Computed values

crystal & symmetry & measured & functional & mean atomic volume [Å³ per atom] \\
\hline
CuAl2-type FeZr2 & - & volume 19.01 Å³/atom (diffraction) & DFT-r2SCAN & 19 \\
PtIrGe2 & Pmc21 & - & MACE-MPA-0 (machine-learned potential) & 16 \\
CdLi2SiO4 & C2221 & CdLi2SiO4 (Pnma): volume 11.11 Å³/atom (diffraction) & MACE-MPA-0 (machine-learned potential) & 12 \\
TaBaO3 & Pm-3m & - & DFT-PBEsol & 14 \\
HfZrVN3 & P-3m1 & - & DFT-PBE & 11 \\
InGaP2 & R3m & - & CHGNet 0.3.0+D3(BJ) (machine-learned potential) & 22 \\
CuTe & P63/mmc & CuTe (Pmmn): volume 21.37 Å³/atom (diffraction) & r2SCAN+D3(BJ) & 20 \\
Ni3PdSi4 & Pm & - & DFT-r2SCAN & 13 \\